Formula; Space group; System; lab value; Method; Remark; Result
Al4Ni2CoPt; Amm2, no. 38; -; -; PET-OMat-S (machine-learned potential); -; bulk modulus 166 GPa
V2HgZnO7; C2, no. 5; C2-type order, 33% pairs of dissimilar atoms; -; r2SCAN; -; "calculated density 5.305 g cm⁻³; mean NN distance 1.783 Å; unit-cell parameter a 10.20 Å; unit cell dimension b 9.011 Å; unit-cell edge length c 7.121 Å; β angle of the conventional unit cell 113.4 °"
CdPb3S3Se; Pmmm; on the lattice of MgPb3S3Se; -; HSE06; -; calculated minimum direct band gap 0.610 eV
Pb4SSe2Te; P4mm, no. 99; -; -; PBEsol; -; volume 29.3 Å^3/atom
MgCu2TiO4; I-4; -; -; HSE06; -; heat of formation -2.01 eV/atom
LiMnBi; P4/nmm; -; -; PBEsol; not the ground state; volume 22.9 Å^3/atom
BaCs2O2; P-1, no. 2; -; -; PBEsol; -; volume 28.9 Å^3/atom
PdNiCo2; P4/nmm, no. 129; -; -; LDA; -; bulk modulus 248 GPa
SbO2IF8; P21/c, no. 14; 6 GPa; -; r2SCAN+D3(BJ); -; calculated electronic band gap 3.40 eV
CsCuBr3; I4/mmm; +1.6% uniaxial strain along [001]; unstrained CsCuBr3 (C2221): volume 30.98 Å³/atom (diffraction); PBEsol; -; volume 29.5 Å^3/atom
Cd4SSe2Te; P4/mmm, no. 123; 1.5 GPa; -; HSE06; -; electronic DOS in a window of about ±0.2 eV centered on the Fermi energy 0.058 states/eV per atom
Mn2Pd3Ag4Au2; C2/m; no spin; -; LDA; doubtful: it includes the strain energy of another functional's geometry; ΔE vs. FM start 1348 meV per Mn atom